DFT results

crystal, symmetry, functional, remark, result, observed
La2Ni3, Cmce, r2SCAN meta-GGA, -, ΔE_f -0.3 eV per atom, -
AgCu7P8N16, I-4, GGA-PBEsol, -, volumetric mass density 5.51 g/cm^3; energy above the lowest-energy combination of other phases 38 meV/atom, -
orthorhombic InS, Pnnm, r2SCAN+rVV10, -, V/N 24 Å³/atom, volume = 23.29 Å³/atom (diffraction)
Rh3CuAl2, P4/mmm, RPBE, −0.43 eV and −0.39 eV on other faces, DFT-RPBE adsorption energy of atomic hydrogen minus that of OH -0.09 eV, -